Simulation summary

compound	symmetry	system	theory	remark	volume [Å³/atom]	experiment
Al2PAs	P3m1	-3% biaxial strain in the (11-20) plane	GFN1-xTB (tight binding)	-	20.8	-
MoO3 (molybdenum oxide)	Cmcm	-	optB88-vdW	-	12.8	MoO3 (Pnma): volume 12.69 Å³/atom (diffraction)
PbAsO3	Fm-3m	-	DFT-PBEsol	-	12.4	-
Nb2AsP	Cm	-	DFT-PBE	-	16.8	-
GaAlN2 (gallium aluminum nitride)	P3m1	-	MACE-MPA-0 (machine-learned potential)	-	11.2	-
Ba3HfTi2O9 (barium hafnium titanium oxide)	Pmm2	+1.6% equibiaxial strain in (001)	DFT (r2SCAN)	-	13.8	-
Ga7P5As2	R3m	-1.5% biaxial strain in the (10-10) plane	revPBE+D3	-	21.2	-
TaMoN2 (tantalum molybdenum nitride)	P-3m1	-0.8% equibiaxial strain in (10-10)	DFT-PBEsol	-	10.1	-
Mn6IrPd	P-6m2	-1.6% uniaxial strain along [0001]	PET-OMAD-S (machine-learned potential)	-	11.3	-
TlInP2 (thallium indium phosphide)	R3m	-	DFT-PBEsol	-	26.2	-
In2PAs	R3m	-	rSCAN	-	26.9	-
B1 RbI	-	-	SevenNet-l3i5 (machine-learned potential)	-	52.6	volume 49.47 Å³/atom (diffraction)
W3ReS8	P-6m2	-	GFN1-xTB (tight binding)	doubtful: it relaxed to a cell whose proportions differ from the given one's by over 8%	17.2	-
Ca3AsSb	Pmm2	-1% biaxial strain in the (001) plane	PET-OMAD-S (machine-learned potential)	-	34.7	-
wurtzite ZnO	P63mc	+1% uniaxial strain along [11-20]	Tersoff (force field)	-	11.8	unstrained ZnO (P63mc): volume 11.90 Å³/atom (293 K, diffraction)
ZrGeO4	Cmmm	uniaxially strained by +1% along [100]	DFT-PBEsol	-	11.2	unstrained ZrGeO4 (I41/a): volume 10.41 Å³/atom (diffraction)
rock salt LiI	-	pressurized to 2 GPa	DFT (r2SCAN)	-	25.0	LiI (Fm-3m) at ambient pressure: volume 27.00 Å³/atom (diffraction)
In5GaNAs5	Cm	-1.5% uniaxial strain along [001]	DFT-PBEsol	-	24.6	-
BaIn4Ga3 intermetallic	P4/mmm	-	DFT (LDA)	-	24.3	-
cubic perovskite AgNbO3	-	-	DFT (r2SCAN)	-	12.8	AgNbO3 (Pbcm): volume 12.15 Å³/atom (292 K, diffraction)
TaNbN2 (tantalum niobium nitride)	Pmm2	Pmm2 chemical order, 50% hetero-pairs	PET-MAD-S 1.6 (machine-learned potential)	-	10.8	-
HfZrTi2S8	C222	-	DFT-PBEsol	-	20.9	-
Ba2OsAlO6 (barium osmium aluminum oxide)	Fm-3m	-	DFT-PBEsol	not the ground state	12.2	-
Ti3Nb2N5 (titanium niobium nitride)	Immm	-1% equibiaxial strain in (001)	DFT-PBEsol	-	9.7	-
Cs5LiTe3 (cesium lithium telluride)	P-62m	pressurized to 2 GPa	PET-OMAD-S (machine-learned potential)	-	41.4	-
Gd3Fe2Pt5Sb4 (gadolinium iron platinum antimonide)	C2/m	-	PBE+U	-	20.3	-
ZrPd4AuZn2 intermetallic	R-3m	-	PET-MAD-S 1.6 (machine-learned potential)	-	15.8	-
B2NP	P-4m2	-	r²SCAN+rVV10	-	8.7	-
Co3NiSi8 (cobalt nickel silicide)	R-3m	+1% equibiaxial strain in (0001)	GFN1-xTB (tight binding)	-	14.1	-
WMo4 intermetallic	I4/m	+1% equibiaxial strain in (100)	EAM (force field)	-	15.9	-
SnGe3 (tin germanide)	P63mc	uniaxially strained by +3% along [0001]	DFT (r2SCAN)	-	26.3	-
L10 NiCu	P4/mmm	-1.6% biaxial strain in the (001) plane	PET-OMat-S (machine-learned potential)	-	11.1	-